DFT results

GGA-PBEsol run on Co (space group Fm-3m) finished: elastic constant C12 = 195.8 GPa, elastic constant C44 = 162.9 GPa, largest spin moment on one atom = 1.631 μB, Poisson's ratio (Hill average) = 0.295, longitudinal speed of sound in a polycrystal = 6.467 km/s, transverse speed of sound in a polycrystal = 3.488 km/s; vs experiment: C12 = 160 GPa (298 K), C44 = 92 GPa (298 K), Poisson's ratio = 0.337 (β (fcc), 298 K); Co (P63/mmc): longitudinal speed of sound = 5.88 km/s (293 K), transverse speed of sound = 3.1 km/s (293 K); Co (cubic close-packed (fcc), nanocrystalline, Fm-3m): ordered moment = 1.8 μB (film, 21.6 nm, for Co, 300 K, SQUID magnetometry)